{"formula": "tetragonal ordered In0.4Al0.6Sb", "sg": "I-4m2", "case": "(100) face, 6.7 Å film", "xc": "HISS", "calculated energy band gap [eV]": 0.7}
{"formula": "rhombohedral TaTiCN", "sg": "R3m", "xc": "HSE06 hybrid DFT", "calculated energy band gap [eV]": 0.0}
{"formula": "AuAsTe", "case": "(010)-oriented film, about 8 Å thick (on the ordered crystal's own axes), with P for the outermost As", "xc": "DFT-LDA", "calculated energy band gap [eV]": 0.0}
{"formula": "rhombohedral BiYO3", "sg": "R-3", "case": "(0001) face, 14.8 Å film", "experimental value": "BiYO3 (defective fluorite-type cubic, Fm-3m): smallest direct gap = 3.6 eV (film, spectroscopic ellipsometry and optical transmission)", "xc": "HSE06 hybrid DFT", "calculated energy band gap [eV]": 3.8}
{"formula": "monoclinic Bi2NiF8", "sg": "C2/m", "xc": "PBEsol+DMFT", "remark": "not the ground state", "calculated energy band gap [eV]": 6.3}
{"formula": "CrPt7", "sg": "P-1", "xc": "DFT (PBEsol)", "calculated energy band gap [eV]": 0.0}
{"formula": "cubic GaCuIrV", "sg": "F-43m", "case": "(110) face, 6.3 Å film", "xc": "HSE06 hybrid DFT", "calculated energy band gap [eV]": 0.0}
{"formula": "tetragonal AgYS2", "sg": "P-421m", "xc": "MS1", "calculated energy band gap [eV]": 1.6}
{"formula": "Y3Al", "sg": "Pm-3m", "case": "(111) surface, 8.2 Å film", "xc": "r2SCAN+rVV10", "calculated energy band gap [eV]": 0.0}
{"formula": "orthorhombic Ga6PdRu5", "sg": "Immm", "case": "(001) face, 19.1 Å film", "xc": "HSE06 hybrid DFT", "calculated energy band gap [eV]": 0.0}
{"formula": "Pt3SSe3Te2", "sg": "Cm", "case": "(010) surface, 5.8 Å film", "xc": "HSE06 hybrid DFT", "calculated energy band gap [eV]": 0.0}
{"formula": "monoclinic ScO2 (scandium dioxide)", "sg": "C2/m", "case": "(010) face, 6.7 Å film", "xc": "HSE06 hybrid DFT", "calculated energy band gap [eV]": 4.3}
{"formula": "hexagonal ZnAgHf", "sg": "P-62m", "xc": "HSE06 hybrid DFT", "calculated energy band gap [eV]": 0.0}
{"formula": "trigonal As (arsenic)", "sg": "P-3m1", "case": "2D sheet, 2 layers", "experimental value": "bulk As (grey amorphous): band gap = 1.2 eV (300 K)", "xc": "rVV10", "calculated energy band gap [eV]": 0.8}
{"formula": "orthorhombic BiCa4Te2Br", "sg": "Cccm", "xc": "TM", "calculated energy band gap [eV]": 0.5}
{"formula": "hexagonal Al3ZnMg3Ge2", "sg": "P-62m", "xc": "r2SCAN meta-GGA", "calculated energy band gap [eV]": 0.0}
{"formula": "NiAs-type SnIr", "sg": "P63/mmc", "case": "(010) face, 10.3 Å film", "xc": "HSE06 hybrid DFT", "calculated energy band gap [eV]": 0.0}
{"formula": "Hf2TaNbCr2N6", "sg": "C2", "xc": "HISS", "calculated energy band gap [eV]": 0.0}
{"formula": "triclinic SnNi8As2", "sg": "P-1", "xc": "HSE06 hybrid DFT", "calculated energy band gap [eV]": 0.0}
{"formula": "trigonal MoSnPtS6", "sg": "P312", "case": "2D sheet, 3 layers", "xc": "HSE12s", "calculated energy band gap [eV]": 0.2}
{"formula": "monoclinic In3CuAgAu", "sg": "C2/m", "xc": "HSE06 hybrid DFT", "calculated energy band gap [eV]": 0.0}
{"formula": "rhombohedral ZrSc2N2", "sg": "R-3m", "xc": "BEEF-vdW", "calculated energy band gap [eV]": 0.0}
{"formula": "monoclinic WCa2O3F4", "sg": "Cc", "xc": "HSE06 hybrid DFT", "calculated energy band gap [eV]": 4.9}
{"formula": "tetragonal CuAg2Mg", "sg": "I4/mmm", "case": "(100) face, 10.0 Å film", "xc": "HSE03", "calculated energy band gap [eV]": 0.0}
{"formula": "BaMn2Bi2", "sg": "I4/mmm", "xc": "HSE12", "remark": "not the ground state", "calculated energy band gap [eV]": 0.0}
{"formula": "Sc3Pd2Zn", "sg": "P4/mmm", "case": "(110) surface, 9.3 Å film", "xc": "HSEsol", "calculated energy band gap [eV]": 0.0}
{"formula": "orthorhombic ReWSSe3", "sg": "Pmn21", "case": "2D sheet, 1 layer", "xc": "HSE06+D3(BJ)", "calculated energy band gap [eV]": 0.0}
{"formula": "Ag2Au8Sc", "case": "(100)-oriented film, about 14 Å thick (on the ordered crystal's own axes)", "xc": "HSE06 hybrid DFT", "calculated energy band gap [eV]": 0.0}
{"formula": "CaMgMo2O8", "sg": "P422", "xc": "SCAN+rVV10", "calculated energy band gap [eV]": 2.9}
{"formula": "monoclinic YCaO4", "sg": "Cm", "case": "(010) face, 7.5 Å film", "xc": "SOGGA", "remark": "doubtful: the gap is so narrow that the bands may be crossed or inverted", "calculated energy band gap [eV]": 0.0}
{"formula": "rhombohedral PbPd3", "sg": "R-3m", "xc": "SCAN", "calculated energy band gap [eV]": 0.0}
{"formula": "hexagonal Al3Ga2AgLi3", "sg": "P-62m", "xc": "AM05", "calculated energy band gap [eV]": 0.0}